Calculated properties

chalcopyrite magnesium silicon arsenide, (110) surface plane, 8.4 Å film by HSEsol → theoretical electronic band gap 1.49 eV [measured: bulk MgSiAs2 (I-42d): band gap = 1.83 eV]